First-principles data

hexagonal GeTe in P6_3mc
functional: rev-vdW-DF2
average volume per atom: 34.2 Å³ per atom
measured: GeTe (Fm-3m): volume = 27.16 Å³/atom (diffraction)

trigonal ordered Sn0.875Si0.125 in P3m1, +0.75% biaxial strain in the (0001) plane
functional: SCAN
average volume per atom: 33.5 Å³ per atom

211 MAX phase Ti2AlC
functional: MS2
average volume per atom: 13.8 Å³ per atom

monoclinic BiPb2TaO6 in C2/m
functional: DFT-PBEsol
average volume per atom: 14.9 Å³ per atom

Pb3SnI8 in P3m1
functional: optB88-vdW
average volume per atom: 42.6 Å³ per atom

trigonal LaLuO3 in P3m1
functional: MACE-MPA-0 (machine-learned potential)
average volume per atom: 14.7 Å³ per atom

trigonal YCuOTe in P3m1
functional: DFT-PBE
average volume per atom: 21.5 Å³ per atom

LuTaO4 in P-4m2
functional: DFT-PBE
average volume per atom: 11.4 Å³ per atom
measured: LuTaO4 (P2/c): volume = 11.92 Å³/atom (diffraction)

orthorhombic KBiF4 in Cmmm
functional: SevenNet-l3i5 (machine-learned potential)
average volume per atom: 21.2 Å³ per atom

hexagonal ZnO in P6_3mc
functional: PET-MAD-S 1.6 (machine-learned potential)
average volume per atom: 11.8 Å³ per atom

YSc7N8 in P4/mmm
functional: PET-OMat-S (machine-learned potential)
average volume per atom: 12.0 Å³ per atom

rhombohedral GaBSb2 in R3m
functional: PET-OMAD-S (machine-learned potential)
average volume per atom: 22.8 Å³ per atom

trigonal TiSeTe in P-3m1, -2% biaxial strain in the (0001) plane
functional: PBE+D3(BJ)
average volume per atom: 23.1 Å³ per atom

Sn5Ge2Si3 in R3m, -1.5% uniaxial strain along [0001]
functional: DFT-PBE
average volume per atom: 28.6 Å³ per atom

LiRh in P-6m2, -2% biaxial strain in the (0001) plane
functional: DFT-PBEsol
average volume per atom: 12.7 Å³ per atom

rhombohedral ordered Ge0.9Si0.1 in R3m, -1.2% biaxial strain in the (0001) plane
functional: PET-OMAD-S (machine-learned potential)
average volume per atom: 22.1 Å³ per atom